CAM-B3LYP gives In4BiSb3 (space group No. 215) (+2.4% axial strain in the [001] direction) (remark: doubtful: the cell may not be fully relaxed) a mean atomic volume of 35 Å³ per atom.
evGW0@PBEsol gives Mg3Zn5O8 (space group No. 156) a theoretical lowest direct bandgap of 3.318 eV.
GFN1-xTB (tight binding) predicts that Co3PtSi4 (space group No. 146) has a mean atomic volume of 13 Å³ per atom.
r2SCAN predicts that KInO2 (space group No. 194) has a theoretical lowest direct bandgap of 2.929 eV.
PBEsol predicts that Ba3FeNb2O9 (space group No. 164) has a heat of formation of -2.8 eV per atom.
r2SCAN predicts that CaLaZnIn (space group No. 216) has an electrical resistivity at 300 K of 30 uOhm cm.
PET-OMat-S (machine-learned potential) predicts that CaMgIn (space group No. 139) has a Hill-averaged shear modulus GH of 17.11 GPa, a Young's modulus (Voigt–Reuss–Hill average) of 43.49 GPa, a c11 of 41.73 GPa, a c12 of 26.84 GPa, a c13 of 23.14 GPa and a c33 of 55.89 GPa.
r2SCAN+D3(BJ) predicts that La2InSi (space group No. 123) has a density of electronic states g(E) within roughly 0.2 eV on either side of the Fermi level of 0.587 states/eV per atom and an average Fermi velocity of 4.481 10⁵ m/s.
r2SCAN predicts that TiGeO4 (space group Pmn21) has a unit cell dimension a of 2.908 angstrom, a b-axis length of 9.036 angstrom, a lattice parameter c of 4.506 angstrom, a D_calc of 5.175 g/cm³ and a nearest-neighbor distance averaged over all atoms of 1.899 angstrom.
PBEsol predicts that ZrTaRu2 (space group No. 225) has a Debye characteristic temperature from elastic data of 278.4 K.
MS-B86bl predicts that SrCaY4Ag4Au2 (space group No. 44) has a mean atomic volume of 25 Å³ per atom.
r2SCAN gives FrGe2F5 (space group No. 139) a mh* (harmonic average over directions) of 0.600 m₀.
r2SCAN gives FePTe (space group No. 14) a heat of formation of -0.2 eV per atom.
r2SCAN gives Ca3AgGa2 (space group No. 123) a density of electronic states g(E) within roughly 0.2 eV on either side of the Fermi level of 0.455 states/eV per atom, a Drude plasma energy ħω_p averaged over directions of 5.709 eV, an intraband plasma frequency ωp (E ∥ ab) of 5.958 eV, a c-axis Drude plasma frequency of 5.174 eV, a (ρλ)_avg over directions of 12.88 10⁻¹⁶ Ω m² and a (ρλ)_ab of 11.56 10⁻¹⁶ Ω m².
r2SCAN gives ScGaAl2N4 (space group No. 156) (-0.5% axial strain in the [0001] direction) an elastic strain energy of 0.282 meV per atom and a stress along the uniaxial loading direction (positive for tension) of -1.298 GPa.
vdW-DF-cx predicts that SnCu (space group No. 63) has a heat of formation of 0.0 eV per atom.
HSE06 gives Ta2O5 (space group No. 65) (shear strain of +1.8% between the [100] and [010] directions) a theoretical bandgap energy of 3.7 eV. Experimentally, unstrained Ta2O5 (phase not stated) has a band gap of 3.9 eV.
PBEsol gives CuAg3In (space group No. 8) a heat of formation of 0.0 eV per atom.
PBEsol+DMFT gives Zr2VC3 (space group I4/mmm) a maximum long-time d-shell magnetic moment in the paramagnetic phase of 0.199 Bohr magnetons, a max. instantaneous d moment of 1.753 Bohr magnetons and a quasiparticle mass enhancement of 1.142.
r2SCAN gives hexagonal diamond Si (space group P63/mmc) (+1.5% biaxial strain in the (0001) plane, other dimensions held) a theoretical bandgap energy of 0.6 eV. Measurements on unstrained Si (4-layer polytype, P63/mmc) find a band gap of 1.2 eV (optical transmission).
r2SCAN predicts that Cd4HgSeTe4 (space group No. 82) (+2.4% axial strain in the [110] direction) (remark: without LO-TO splitting) has a highest phonon wavenumber at q = 0 (without LO–TO splitting) of 169 cm-1.
MS2 predicts that WC-type MoP (+1% equibiaxial strain in (0001)) has a mean atomic volume of 15 Å³ per atom. In the lab, unstrained MoP (P-6m2) shows a volume of 14.35 Å³/atom (diffraction).
r2SCAN predicts that Sr2HfZr2O8 (space group No. 12) has a mean atomic volume of 15 Å³ per atom.
rVV10 predicts that CaYIr4 (space group No. 216) has a heat of formation of -0.7 eV per atom.